{"compound": "Ti2SiGe", "space_group": "Pmmm", "system": "In substituting for Si, 1 in 8", "method": "DFT-PBE", "lattice parameter along the a axis [Å]": 3.701, "cell parameter along the b axis [Å]": 3.823, "cell parameter along the c axis [Å]": 4.444, "mean dopant-site bond length (CN = 12) [Å]": 2.889, "per-atom volume change ΔV/V0 [%]": 1.752}
{"compound": "GaSBr", "space_group": "Pmmn", "system": "two-dimensional structure, 1-layer-thick film", "method": "DFT (LDA)", "calculated VBM–CBM gap [eV]": 1.30}
{"compound": "α-GeSe", "space_group": "Pnma", "system": "two-dimensional structure, N = 4 layers", "method": "HSE06@PBE", "IP [eV]": 4.77, "lab value": "GeSe (orthorhombic (GeS-type, Pnma)): ionisation energy 5.47 eV (photoemission)"}
{"compound": "GaPt", "system": "(110)-oriented slab, around 10 Å in thickness", "method": "DFT (LDA)", "electron work function [eV]": 4.95}
{"compound": "IrRu", "space_group": "P6̄m2", "system": "(112̄0) surface plane, film thickness 8.1 Å", "method": "SevenNet-0 (machine-learned potential)", "specific surface energy [J m-2]": 2.86}
{"compound": "Li₃N", "space_group": "P6/mmm", "system": "(101̄0) surface plane, film thickness 18.8 Å", "method": "HSE06@PBE", "remark": "doubtful: the cell may not be fully relaxed", "calculated VBM–CBM gap [eV]": 1.86, "lab value": "bulk Li3N (P6/mmm): band gap 2.2 eV (300 K)"}
{"compound": "AlYSc₂O₆", "space_group": "Cm", "system": "neutral antisite Al on the Sc sublattice (Al(Sc)) (site 2 of 2), supercell of 30 atoms", "method": "DFT-PBE", "calculated max. energy gap near EF [eV]": 3.936, "calculated energy gap between occupied and unoccupied states [eV]": 3.936}
{"compound": "Sn4As3", "space_group": "R-3m", "system": "(10-11) surface, 3.5 Å film", "method": "PET-MAD-S 1.6 (machine-learned potential)", "specific surface energy [J m-2]": 0.55}
{"compound": "CaF₂", "space_group": "Fm3̄m", "system": "(111) surface plane, film thickness 15.7 Å", "method": "DFT-HSE06", "IP [eV]": 9.67, "lab value": "CaF2 (Fm-3m): ionisation energy 11.96 eV (printed as work function, Fermi energy plus half the gap)"}
{"compound": "ordered Ta₀.₂₅Nb₀.₇₅", "space_group": "Fm3̄m", "system": "(110) surface plane, film thickness 9.4 Å", "method": "WC", "electron work function [eV]": 4.93}
{"compound": "CGeSi₄", "space_group": "Imm2", "system": "(010) surface plane, film thickness 7.2 Å", "method": "rev-vdW-DF2", "remark": "doubtful: it includes the strain energy of another functional's geometry", "specific surface energy [J m-2]": 1.23}
{"compound": "Ta₂O₅", "space_group": "Pmmn", "method": "SevenNet-l3i5 (machine-learned potential)", "V/N [A^3/atom]": 14.2, "lab value": "Ta2O5 (Pmmm): volume 12.73 Å³/atom (diffraction)"}